DFT results

At the LDA level, Li(H₂SeO₃)(HSeO₃) (lithium trihydrogen selenite) (Pc) shows a lattice parameter along the a axis of 5.306 Å, a unit-cell edge length b of 7.647 Å, a unit-cell edge length c of 6.806 Å and a β of 122.10 °.
According to BEEF-vdW, Ba₃Tb₂P₄S₁₆ (Pbcn) has an average volume per atom of 26 A^3/atom. Experiment gives Ba3Tb2P4S16 (Pbcn) a volume of 24.74 Å³/atom (293 K, diffraction).
According to r2SCAN+D4, α-tungsten carbide has a formation energy of -0.2 eV atom⁻¹. Experimentally, WC (P-6m2) has a formation enthalpy of -40.166 kJ/mol (298 K).
According to SCAN, tetragonal tungsten disilicide (I4/mmm) has a formation energy of -0.3 eV atom⁻¹. Experiment gives it a formation enthalpy of -22 kcal/mol, or -0.318 eV/atom (C11 tetragonal).
According to HSE06+D3, YNiAl₂ (Cmcm) has a lattice parameter along the a axis of 3.967 Å, a unit-cell edge length b of 10.086 Å and a unit-cell edge length c of 6.729 Å.
According to r2SCAN+rVV10, tetragonal barium acetylide (I4/mmm) has an average volume per atom of 23 A^3/atom.
According to PBEsol, RbCuZrSe₃ (Cmcm) has an average volume per atom of 25 A^3/atom.
According to LDA, Re₂Al (I4/mmm) has an average volume per atom of 14 A^3/atom.